- titanium orthosilicate (I4$_{1}$md): SevenNet-l3i5 (machine-learned potential) bulk modulus B$_{0}$ 232 GPa
- Cr$_{3}$TaCN$_{3}$ (P3m1), uniaxial [0001] strain of -1.6%: LDA electronic DOS in a window of about ±0.2 eV centered on the Fermi energy 0.425 states/eV per atom
- AgF$_6$GaK$_2$ (Fm$\bar{3}$m, #225): PET-OMat-S+D3(BJ) (machine-learned potential) volume 15.9 A^3/atom
- HfTaN (Pmn21), Pmn21 order with 42% unlike pairs: MACE-MPA-0 (machine-learned potential) volume 14.4 A^3/atom
- LiMn$_{2}$O$_{3}$ (C2/c), +2% equibiaxial strain in (100): PBEsol (remark: not the ground state) electronic DOS in a window of about ±0.4 eV centered on the Fermi energy 0.376 states/eV per atom, spin polarization near the Fermi level -5.24 %, maximum local spin moment 3.587 Bohr magnetons, strain energy per atom 6.882 meV/atom, average of the two in-plane principal stresses (tension taken as positive) 5.471 GPa
- Sn2CGe (P-4m2), at 3 GPa: r2SCAN lowest q = 0 optical phonon frequency ν$_{opt}$ (minus sign if imaginary) 74.87 cm^-1
- KLaGeO$_{4}$ (P4/nmm): MACE-MPA-0 (machine-learned potential) lowest q = 0 optical phonon frequency ν$_{opt}$ (minus sign if imaginary) 56.73 cm^-1
- AlBN$_{2}$ (Pm), +2.4% equibiaxial strain in (001): mBJ calculated smallest valence-to-conduction band gap at the same k-point 4.077 eV
- ordered Ta$_{1.6}$Nb$_{0.4}$C (C2/m), +4.5% strain along the [100] axis, no transverse cell relaxation: PBEsol mean nearest-neighbour (NN) spacing 2.185 Å, minimum first-shell coordination distance d$_{min}$ of Ta 2.180 Å, distance from tantalum to the furthest atom in its first coordination sphere 2.238 Å
- ordered ZrGe$_{0.5}$Si$_{0.5}$O$_{4}$ (C2/m): r2SCAN formation energy per atom -2.91 eV per atom
- Zn3Ag5 (Pm): PBE electronic DOS in a window of about ±0.2 eV centered on the Fermi energy 0.285 states/eV per atom
- zeta-niobium(V) oxide, uniaxial [100] strain of -0.5%: PBEsol unit-cell edge length a 12.72 Å, unit-cell edge length b 4.894 Å, c lattice constant 5.557 Å, density ρ 5.265 g/cm3, mean nearest-neighbour (NN) spacing 1.861 Å, minimum first-shell coordination distance d$_{min}$ of O 1.805 Å [experiment: Nb2O5 (C2/c): a = 12.73 Å (crystal structure determination, on the paper's own axes); unstrained Nb2O5 (B, C2/c): density 5.29 g/cm³ (X-ray)]
- CeO (R3m), at 9 GPa: PBE+D3(BJ) (remark: not the ground state) net magnetic moment μ 0.06 μB per atom
- AgCu$_{2}$Al$_{6}$ (P2/m): PBEsol electronic DOS in a window of about ±0.2 eV centered on the Fermi energy 0.276 states/eV per atom
- cubic LAO, uniaxial [110] strain of -3%: HSE06 calculated bandgap energy 4.51 eV [experiment: unstrained LaAlO3 (amorphous): band gap 5.6 eV]
- germanium monosulfide (Fm-3m): rVV10 formation energy per atom -0.39 eV per atom [experiment: GeS (Pnma): formation enthalpy -69 kJ/mol, or -0.358 eV/atom (298 K)]
- SnGeHf2O6, sheet, +1.5% biaxial strain in its plane: r2SCAN calculated smallest valence-to-conduction band gap at the same k-point 3.871 eV
- boron nitride (P-6m2): LDA (remark: doubtful) hole conductivity effective mass (directional harmonic mean) 0.874 m0
- Nb$_{3}$FeCo$_{8}$ (P6$_{3}$mc): PBE net magnetic moment μ 0.60 μB per atom
- FeInO$_{3}$ (R32), at 4 GPa: PBEsol maximum local spin moment 3.493 Bohr magnetons
- ZrTi3O8 (Cmmm), -0.8% biaxial strain in the (010) plane: PBE unit-cell edge length a 6.576 Å, unit-cell edge length b 6.705 Å, c lattice constant 6.052 Å, density ρ 4.515 g/cm3, mean nearest-neighbour (NN) spacing 1.968 Å, minimum first-shell coordination distance d$_{min}$ of Zr 2.076 Å
- ScLuGa$_{2}$O$_{6}$ (P-3m1): PBE formation energy per atom -2.73 eV per atom
- Cs$_{2}$AgYCl$_{6}$ (Fm-3m), uniaxial [001] strain of +3%: PBE calculated smallest valence-to-conduction band gap at the same k-point 3.988 eV
- LuPb$_{2}$AsO$_{6}$ (P4/mmm), at 20 GPa: PBEsol volume 12.0 A^3/atom
- LiCuTi$_{4}$S$_{8}$ (F-43m), uniaxial [111] strain of +1%: PBEsol (remark: doubtful) electronic DOS in a window of about ±0.4 eV centered on the Fermi energy 0.490 states/eV per atom
- lead telluride, 2D sheet: PBEsol hole conductivity effective mass (directional harmonic mean) 0.428 m0
- Bi$_{3}$AsSe$_{3}$ (R3m): PBE0@PBE calculated smallest valence-to-conduction band gap at the same k-point 2.751 eV
- CuBa2TeO6 (I4/mmm, no. 139), +3% biaxial strain parallel to (110): PBEsol volume 13.8 A^3/atom [experiment: unstrained CuBa2TeO6 (I4/m): volume 13.50 Å³/atom (diffraction)]
- ZrSe (P63/mmc): LAK formation energy per atom -1.28 eV per atom
- ordered Sn$_{0.25}$Ge$_{0.75}$S (Cmmm): PBEsol unit-cell edge length a 7.715 Å, unit-cell edge length b 10.89 Å, c lattice constant 3.844 Å, density ρ 4.780 g/cm3, mean nearest-neighbour (NN) spacing 2.687 Å
- ordered NiGe$_{0.625}$Si$_{0.375}$ (Pm): SevenNet-0 (machine-learned potential) formation energy per atom -0.37 eV per atom
- ordered Ga$_{0.625}$Al$_{0.375}$N (Cm), uniaxial [001] strain of +0.75%: PBE+D4 calculated smallest valence-to-conduction band gap at the same k-point 2.705 eV